| Crystal | Space group | System | experiment | Method | Remark | Result |
|---|---|---|---|---|---|---|
| Sb2Ga2P3Cl3 | Pmm2 | - | - | DFT-PBEsol | - | density ρ 4.278 g/cm³; average nearest-neighbor distance 2.404 Å; lattice parameter a 3.587 Å; lattice constant b 9.702 Å; cell parameter along the c axis 6.494 Å; average Ga-site bond length (5 nearest neighbors) 2.379 Å |
| NbAg2 | I4/mmm | at 9 GPa | - | optB88-vdW | - | cell volume per atom 16.6 Å³/atom |
| HfSi2N4 | Imma | - | - | DFT-PBEsol | - | density ρ 6.921 g/cm³; average nearest-neighbor distance 1.865 Å; lattice parameter a 5.822 Å; lattice constant b 5.858 Å; cell parameter along the c axis 8.180 Å; average Hf-site bond length (6 nearest neighbors) 2.108 Å |
| tin copper oxide SnCuO2 | - | nanosheet, +3% in-plane uniaxial strain perpendicular to the shortest lattice vector | - | DFT-PBE | - | strain-induced change in total energy 3.195 meV atom⁻¹; uniaxial stress (tension positive) 1.207 N/m |
| tungsten molybdenum oxide WMo3O12 | Pm | (001) biaxial strain, ε = +3% | - | rev-vdW-DF2 | - | cell volume per atom 13.0 Å³/atom |
| SrCaMn2Bi4 | P4mm | +2.4% uniaxial strain along [100], other dimensions held | - | DFT-PBE | not the ground state | average nearest-neighbor distance 3.115 Å; minimum first-shell distance around Mn 2.842 Å; longest Mn bond length in the first coordination shell 2.863 Å |
| Mo4SeTe7 | Pm | - | - | rVV10 | - | reciprocal of the direction-averaged inverse hole effective mass 1.758 m_0 |
| NiFe7N2 | P4/mmm | - | - | RPBE | - | calculated band gap Eg 0.00 eV |
| rock-salt CsBr | - | (001) biaxial strain, ε = -4.5% | unstrained CsBr (Pm-3m): band gap 7.3 eV | DFT-HSE06 | - | calculated band gap Eg 5.55 eV |
| gallium indium nitride GaInN2 | P3m1 | at a pressure of 0.5 GPa | - | vdW-DF2 | - | cell volume per atom 15.2 Å³/atom |
| indium telluride InTe | P63/mmc | - | - | PBE+D3(BJ) | - | total energy with respect to the C2/m structure 5.41 meV atom⁻¹ |
| SnGeSi2O8 | Pm | at a pressure of 2.5 GPa | - | revPBE+D3(BJ) | - | reciprocal of the direction-averaged inverse hole effective mass 1.452 m_0 |
| cadmium mercury telluride CdHgTe2 | P3m1 | - | - | DFT-PBEsol | - | cell volume per atom 34.6 Å³/atom |
| Nb4CN3 | Pm | (100) biaxial strain, ε = -0.5% | - | DFT (LDA) | - | density of states N(E) averaged over approximately EF ± 0.2 eV 0.457 states/eV per atom |
| Ta-Mo-Co compound TaMoCo6 | P-6m2 | -2.25% (0001) biaxial strain, out-of-plane dimension fixed | - | DFT-r2SCAN | - | density of states N(E) averaged over approximately EF ± 0.2 eV 0.861 states/eV per atom; strain-induced change in total energy 26.12 meV atom⁻¹; average in-plane stress (tensile positive) -17.33 GPa |
| cobalt indium carbide Co22InC6 | F-43m | - | - | DFT-PBE | - | cell volume per atom 9.6 Å³/atom |
| zinc-blende ScN | - | - | - | DFT-r2SCAN | doubtful: it includes the strain energy of another functional's geometry | total energy with respect to the NaCl-type structure 348.4 meV atom⁻¹ |
| In4B2P3Sb3 | P3m1 | - | - | DFT (LDA) | doubtful: it includes the strain energy of another functional's geometry | formation enthalpy 0.13 eV atom⁻¹ |
| LaSbV2O8 | I-4m2 | - | - | PBE+U | - | formation enthalpy -2.63 eV atom⁻¹ |
| Co2PdPtCu4 | P4mm | at 5 GPa | - | DFT-PBE | - | lattice parameter a 2.663 Å; cell parameter along the c axis 13.95 Å; density ρ 11.31 g/cm³; average nearest-neighbor distance 2.528 Å; minimum first-shell distance around Pd 2.592 Å; longest Pd bond length in the first coordination shell 2.663 Å |
| yttrium rhenium boride Y3ReB7 | Cmcm | (001) biaxial strain, ε = -2.4% | unstrained Y3ReB7 (Cmcm): volume 11.86 Å³/atom (diffraction) | PET-OMat-S (machine-learned potential) | - | cell volume per atom 11.4 Å³/atom |
| gallium aluminum arsenide GaAlAs2 | P3m1 | (0001) biaxial strain, ε = +1.5% | - | DFT-PBEsol | - | calculated band gap Eg 0.63 eV |
| magnesium zinc oxide MgZnO2 | R-3m | - | - | PBE+D3 | - | cell volume per atom 9.7 Å³/atom |
| Co-Cu compound CoCu | P-6m2 | - | - | DFT-PBEsol | - | density of states N(E) averaged over approximately EF ± 0.2 eV 1.034 states/eV per atom; mean Fermi speed 3.136 10⁵ m/s; spin polarization near the Fermi level -67.86 %; maximum local spin moment 1.692 μB |
| Sn3PtSe8 | P-3m1 | - | - | PBE0 | - | calculated band gap Eg 1.24 eV |
| Ti-Ni-Al compound TiNi2Al | Fm-3m | - | - | DFT-PBE | - | density of states N(E) averaged over approximately EF ± 0.2 eV 0.875 states/eV per atom; mean Fermi speed 3.025 10⁵ m/s |
| pyrochlore Y2Hf2O7 | Fd-3m | at 8 GPa | - | DFT-PBEsol | - | cell volume per atom 12.2 Å³/atom |
| Ta3Sb2 | R-3m | - | - | DFT (LDA) | - | calculated band gap Eg 0.00 eV |
| yttrium aluminum nitride YAl5N6 | P3m1 | - | - | PET-OMat-S (machine-learned potential) | - | formation enthalpy -1.35 eV atom⁻¹ |
| magnesium cadmium tin oxide MgCdSn2O6 | R3 | strained +5.4% in shear between [11-20] and [0001] | - | PBE+D3(BJ) | - | average electron effective mass 0.20 m_0 |
| BaCaZr2O6 | P4/mmm | - | - | DFT-r2SCAN | - | formation enthalpy -3.55 eV atom⁻¹ |
| Ga | Fm-3m | - | Ga (Cmcm): volume 18.68 Å³/atom (257 K, diffraction) | PET-MAD-S 1.6 (machine-learned potential) | - | cell volume per atom 17.8 Å³/atom |